DFT results

rhombohedral NaSn2P2 (R-3m) by r2SCAN meta-GGA → E_f -0.29 eV per atom
tetragonal Li9Hg (P4/mmm) by r2SCAN meta-GGA → net magnetic moment μ 0.00 μB per atom
trigonal BaLaAgCl6 (P3) by r2SCAN+rVV10 → E_f -2.42 eV per atom
Li2BeCl4 (I-42m) by r2SCAN meta-GGA (remark: without LO-TO splitting) → maximum zone-center phonon frequency (no LO-TO splitting) 543 cm⁻¹
trigonal Sr4C13P2 (P-3) by r2SCAN+rVV10 → net magnetic moment μ 0.00 μB per atom
Ba2Mg4Cu11 (P-3m1) by DFT (PBEsol) → frequency of the softest optical mode at the Brillouin-zone center 28 cm⁻¹, maximum zone-center phonon frequency without the nonanalytic correction 315 cm⁻¹, frequency of Ba vibrating in phase with its periodic images 61 cm⁻¹
monoclinic tetraarsenic tetrasulfide (C2/c) by r2SCAN+D4 → mean atomic volume 25.4 Å³ per atom; vs lab value: volume = 25.08 Å³/atom (diffraction)
orthorhombic ScTaO2F4 (Amm2) by r2SCAN+rVV10 → maximum zone-center phonon frequency without the nonanalytic correction 637 cm⁻¹, position of the strongest Raman peak between 120 and 400 cm⁻¹ 252 cm⁻¹, scattering efficiency S of the strongest band at Raman shifts from 120 to 400 cm⁻¹ 578.6 10⁻⁹ per cm and steradian, total Raman efficiency S_tot in the 120–400 cm⁻¹ window without LO lines 1855.6 10⁻⁹ per cm and steradian, integrated intensity of the strongest Raman peak between 120 and 400 cm⁻¹ relative to the whole spectrum 19 %
tetragonal Li3HgSe (P4/nmm) by r2SCAN+rVV10 → net magnetic moment μ 0.00 μB per atom
SrMgRhH6 (F-43m) by PBEsol with the coupling to phonons → electronic heat capacity coefficient γ_el 16.51 mJ/(mol K²)
tetragonal Bi2Te (P4/nmm) by r2SCAN with spin-orbit coupling → r2SCAN+SOC band gap 0.00 eV, r2SCAN topological gap 0.00 eV
rhombohedral KPt3Pb4 (R-3m) by r2SCAN meta-GGA → volumetric mass density 9.92 g cm⁻³, cohesion energy 3.92 eV per atom, density of states at the Fermi level 0.343 per eV per atom
orthorhombic KAg2P (Fddd) by r2SCAN+rVV10 → static ε_r 15.4
tetragonal BiInSe2 (P4/mmm) by r2SCAN with spin-orbit coupling → r2SCAN+SOC band gap 0.00 eV, r2SCAN topological gap 0.00 eV
rhombohedral rubidium tantalate (R3m) by at 0 K, r2SCAN → maximum clamped Pockels coefficient r^S 46.82 pm/V, maximum clamped electro-optic figure of merit n³r 485.5 pm/V, maximum clamped EO figure of merit n³r/ε_r (ε_r in the field direction) 10.79 pm/V
rhombohedral CuTaCl6 (R3) by r2SCAN meta-GGA → volumetric mass density 3.79 g cm⁻³, signed distance to the hull of all other phases (positive above) 35 meV atom⁻¹, cohesion energy 3.77 eV per atom
rhombohedral Nb2In7C (R-3m), wavelength: 633, thickness: 10 by DFT (PBEsol) → ⟨σ_abs⟩/V over the 400–700 nm band for a small sphere in H₂O 7.0 μm² per μm³, ⟨σ_abs⟩/V over the 700–1350 nm band for a small sphere in H₂O 1.7 μm² per μm³, average interband ε_2 from 800 to 2500 nm 101.6
ScTlPo2 (R-3m) by r2SCAN meta-GGA → computed min. direct gap 0.54 eV
calcite-type indium borate by HSE06 hybrid DFT → computed electronic band gap 4.70 eV; vs lab value: band gap = 5.3 eV (calcite type, powder)
monoclinic antimony telluroiodide (C2/m) by r2SCAN meta-GGA → electronic dielectric constant 10.86
hexagonal NaRaP (P6_3/mmc) by r2SCAN+rVV10 → frequency of the softest optical mode at the Brillouin-zone center 38 cm⁻¹, frequency of the highest optical mode at the Γ point (LO–TO splitting included) 291 cm⁻¹, average frequency ω_avg of the polar lattice vibrations 40 cm⁻¹
RbNbB2O6 (Pmn21) by r2SCAN meta-GGA → hydrostatic piezoelectric coefficient d_h 3.2 pC/N, algebraically smallest principal piezoelectric strain constant under a polar-axis field -2.0 pC/N, maximum shear piezoelectric coefficient 5.1 pC/N, max. thickness-shear k² 0.8 %
LiP (P3221) by HSE06 hybrid DFT → computed min. direct gap 1.19 eV
Pr4Sc3Rh5O18 (P21) by r2SCAN meta-GGA → electronic dielectric constant 7.72, lowest optical phonon frequency 39 cm⁻¹, frequency of the highest optical mode at the Γ point (LO–TO splitting included) 705 cm⁻¹, largest principal refractive index 2.87, maximum principal value of the scandium Born effective charge tensor 5.01 e
orthorhombic potassium arsenite (Pbcm) by r2SCAN meta-GGA → volumetric mass density 3.37 g cm⁻³, signed distance to the hull of all other phases (positive above) -50 meV atom⁻¹, cohesion energy 4.02 eV per atom
monoclinic Zn3In2Ge3N8 (Pc) by r2SCAN meta-GGA → static ε_r 11.0
claudetite (arsenic(III) oxide) (P2_1/c) by HSE06 hybrid DFT → computed min. direct gap 5.27 eV; vs lab value: band gap = 4.0 eV (monoclinic)
Ca5Y7Cu6Si6 (P-3m1) by DFT (PBEsol) → mean atomic volume 24.2 Å³ per atom
tetragonal ordered Na0.25Li0.75H (P4/mmm), temperature: 600, bands: hse06, doping: 20 by r2SCAN's bands fitted to HSE06's (with spin-orbit coupling) → E_g used (HSE06+SOC, < 0 for band overlap) 4.20 eV
Cd2AlCl5 (I222) by r2SCAN+rVV10 → frequency of the softest optical mode at the Brillouin-zone center -62 cm⁻¹, frequency of the highest optical mode at the Γ point (LO–TO splitting included) 499 cm⁻¹
tetragonal BaPd2Zn2 (I4/mmm) by r2SCAN meta-GGA → computed electronic band gap 0.00 eV
cubic K4Ta4Si3O18 (P-43m) by r2SCAN meta-GGA → electronic dielectric constant 3.56, frequency of the softest optical mode at the Brillouin-zone center 60 cm⁻¹, frequency of the highest optical mode at the Γ point (LO–TO splitting included) 1138 cm⁻¹, average frequency ω_avg of the polar lattice vibrations 220 cm⁻¹